Computed values

Calculations on Co substituting for W in BaWO4 in C2/c (1 in 4) with HSE06 hybrid DFT yield a substitution energy of 9.53 eV. Calculations on Br on the S site (BrS) (site 1 of 2) in Pb5 S2 Se1 Te2 in Imm2 (25% Br) with TASK yield a calculated widest gap near the Fermi level of 1.177 eV and a calculated gap between filled and empty levels of 0.000 eV. With HSE06 hybrid DFT, we obtain for Sn on the Al site (SnAl) in Al2 C3 Ti5 in R3̄m (1 in 8) a density of states within about 0.4 eV of the Fermi level of 0.242 states/eV per atom. With r2SCAN meta-GGA, we obtain for Nb5 Ru3 (110) in P4/mmm (6.7 Å film) a mean distance to the nearest neighbour of 2.663 Å, a distance between the film's outermost nuclei of 4.651 Å and a shortest distance between two atoms of 2.570 Å. With r2SCAN meta-GGA, we obtain for a sheet of Ni2AsSe2 in P63/mmc (4 layers) a density of states within about 0.2 eV of the Fermi level of 0.468 states/eV per atom. With DFT (PBEsol), we obtain for neutral Y on the Mg site (YMg) in Mg2 Pd4 Y1 Zn1 in R3̄m (32-atom cell) a density of states within about 0.4 eV of the Fermi level of 0.429 states/eV per atom. With DFT-LDA, we obtain for a neutral In-site vacancy (VIn) in I3 In1 Sn1 in R3̄ (30-atom cell, from the pure elements) (remark: doubtful: it relaxed to a cell whose proportions differ from the given one's by over 8%) a formation energy of 0.84 eV. With TASK, we obtain for the (11-20) surface of KGeVCl6 in P312 (6.5 Å film) a largest spin moment on one atom of 2.028 μB. Calculations on Ag on the Au site (AgAu) (next to 12 Au) in Au3 Ni1 in P4/mmm (1 in 24) with DFT-LDA (remark: doubtful: it includes the strain energy of another functional's geometry) yield a substitution energy of -0.16 eV. Calculations on the (001) surface of SrSeO4 in I41/a (6.1 Å film) with DFT-LDA yield an electron affinity of 3.58 eV. Calculations on Ag1 Ca1 La1 Se3 in P2₁/m with DFT (PBEsol) (remark: doubtful) yield a hole mass (harmonic mean over directions) of 0.862 m_e. Calculations on Cd3 Mg1 Se4 in P4̄3m with r2SCAN meta-GGA yield a volume of 28.2 Å³ per atom. With SevenNet-0 (machine-learned potential), we obtain for Ga2 Mo12 Ni1 Pt1 in Fm3̄ a formation energy of -0.21 eV per atom. With HSE06 hybrid DFT, we obtain for As2 Mg2 Sr1 (101̄1) in P3̄m1 (13.5 Å film) a surface energy of 0.52 J/m². With HSE06 hybrid DFT, we obtain for the (110) surface of Ti2TaBi in P4/mmm (7.4 Å film) a density of states within about 0.2 eV of the Fermi level of 0.708 states/eV per atom. Calculations on the (11-20) surface of LaCrAs2 in R-3m (8.0 Å film) with r2SCAN meta-GGA yield a mean distance to the nearest neighbour of 2.643 Å, a distance between the film's outermost nuclei of 6.198 Å and a shortest distance between two atoms of 2.500 Å. As measured, bulk Nb2 Pt1 (P42/mnm) has a band gap of 0 eV (a metal, no gap). With HSE06 hybrid DFT, we obtain for Nb2 Pt1 (101) in I4/mcm (10.0 Å film) a calculated band gap of 0.00 eV. With r2SCAN meta-GGA, we obtain for Co3 Nb4 in P6/mmm an elastic constant C33 of 427.4 GPa, an elastic constant C44 of 82.28 GPa, a Poisson's ratio (Hill average) of 0.279, a longitudinal speed of sound in a polycrystal of 6.423 km/s, a transverse speed of sound in a polycrystal of 3.557 km/s and an elastic Debye temperature of 484.7 K. Calculations on Hf on the Cd site (HfCd) in chalcopyrite cadmium germanium phosphide in I4̄2d (1 in 16) with HSE06 hybrid DFT yield a lattice constant a of 5.762 Å, a lattice constant c of 10.86 Å, a mean distance from the doped site to its 4 nearest neighbours of 2.524 Å and a change in volume per atom of 0.181 %. Calculations on Ca2 Po1 Te1 in P4/mmm with DFT (PBEsol) yield a volume of 32.4 Å³ per atom. Calculations on Si1 Ta1 (001) in P2₁3 (7.5 Å film) with HSE06 hybrid DFT yield a calculated band gap of 0.00 eV. Calculations on neutral Cu on the Si site (CuSi) in Cu2 Si1 Te3 in Cm (30-atom cell, from the pure elements) with r2SCAN meta-GGA yield a formation energy of -0.14 eV. In the lab, RbO4I (I41/a) shows a volume of 19.04 Å³/atom (diffraction). Calculations on RbO4I in I41/a with r2SCAN meta-GGA yield a volume of 18.9 Å³ per atom. Calculations on Co1 Ru1 Ta1 Zn1 (110) in F4̄3m (12.7 Å film) with r2SCAN meta-GGA yield a mean distance to the nearest neighbour of 2.532 Å, a distance between the film's outermost nuclei of 11.09 Å and a shortest distance between two atoms of 2.457 Å.